Calculated properties

Q: What does DFT-PBEsol give for the Fe_Co defect in full-Heusler MnCo2Al (sublattice concentration 1/16) (remark: doubtful)?
A: The a-axis lattice constant is 5.625 Å, the average distance from the impurity site to the 8 nearest atoms is 2.443 Å and the relative change in volume per atom is 0.021 %.

Task: estimate the DFT-r2SCAN result for the Y_Zr defect in Al3 Pd1 Zr2 (R-3m) (sublattice concentration 1/8).
Answer: a-axis lattice constant 5.369 Å, c 12.69 Å, average distance from the impurity site to the 16 nearest atoms 3.176 Å and relative change in volume per atom 1.487 %

Experimentally, H3 Li1 O2 (C2/m) has a = 7.37, b = 8.26, c = 3.19 Å (diffraction, on the paper's own axes).
Task: estimate the r2SCAN+D3(BJ) result for H3 Li1 O2 (C2/m).
Answer: a-axis lattice constant 7.250 Å, lattice parameter b 8.197 Å and c 3.121 Å

In the lab, Sn3 Sr1 (R-3m) shows a = 6.94, c = 33.01 Å (Mg3In type).
Q: What does DFT-PBEsol give for Sn3 Sr1 (R-3m)?
A: The a-axis lattice constant is 6.861 Å and the c is 32.88 Å.

Experiment gives O7 Sr1 V3 (Pmmn) a = 5.295, b = 10.534, c = 5.295 Å (225 K, diffraction, on the paper's own axes).
Q: What does DFT-r2SCAN give for O7 Sr1 V3 (Pmmn)?
A: The a-axis lattice constant is 5.273 Å, the lattice parameter b is 10.44 Å and the c is 5.432 Å.

Task: estimate the DFT-HSE06 result for Cl substituting for S in Li2CuAsS4 (I-42m) (1 in 20).
Answer: a-axis lattice constant 5.333 Å, c 11.09 Å, average distance from the impurity site to the 4 nearest atoms 2.486 Å and relative change in volume per atom 1.481 %

Q: What does DFT-r2SCAN give for the Fe_Ga defect (4-fold site) in Al4 Ga2 N3 P3 (Cm) (sublattice concentration 1/4)?
A: The a-axis lattice constant is 18.14 Å, the lattice parameter b is 3.500 Å, the c is 5.686 Å, the average distance from the impurity site to the 2 nearest atoms is 2.032 Å and the relative change in volume per atom is -0.112 %.

Task: estimate the DFT-r2SCAN result for the La_Y defect in In1 O1 Y3 (P6_3/mmc) (with 8.33% lanthanum).
Answer: a-axis lattice constant 6.833 Å, c 5.601 Å, average distance from the impurity site to the 2 nearest atoms 2.612 Å and relative change in volume per atom 1.660 %

Q: What does r2SCAN+D3(BJ) give for As1 S1 (P2_12_12_1)?
A: The a-axis lattice constant is 5.507 Å, the lattice parameter b is 8.376 Å and the c is 9.616 Å.

Q: What does DFT-r2SCAN give for Mo substituting for Ta in Bi3TaO7 (C2221) (1 in 4)?
A: The a-axis lattice constant is 7.872 Å, the lattice parameter b is 10.93 Å, the c is 7.633 Å, the average distance from the impurity site to the 6 nearest atoms is 1.986 Å and the relative change in volume per atom is 0.301 %.

Task: estimate the DFT-r2SCAN result for Zr2TiGe2 (P4/mbm).
Answer: a-axis lattice constant 6.972 Å, c 3.796 Å, mass density 6.759 g/cm^3, mean nearest-neighbour distance 2.673 Å and avg. distance from Zr to its 6 NNs 2.807 Å

Q: What does DFT-r2SCAN give for Cl3 La4 N1 S3 (P6_3mc)?
A: The a-axis lattice constant is 9.455 Å and the c is 7.031 Å.

Task: estimate the DFT-r2SCAN result for Al2 As1 Sb1 (Pmm2).
Answer: a-axis lattice constant 4.189 Å, lattice parameter b 12.63 Å and c 5.899 Å

Q: What does DFT-r2SCAN give for N1 W2 (P6_3/mmc)?
A: The a-axis lattice constant is 2.852 Å and the c is 10.32 Å.

Task: estimate the DFT-PBEsol result for the La_Sr defect in Ba2 In1 Sr1 (P4/mmm) (sublattice concentration 1/8).
Answer: a-axis lattice constant 4.221 Å, c 10.19 Å, average distance from the impurity site to the 12 nearest atoms 4.219 Å and relative change in volume per atom -1.709 %

Task: estimate the DFT-r2SCAN result for the P_C defect (next to 6 Ta) in C5 Ta4 V1 (I4/mmm) (sublattice concentration 1/25).
Answer: a-axis lattice constant 3.150 Å, c 22.22 Å and relative change in volume per atom 2.372 %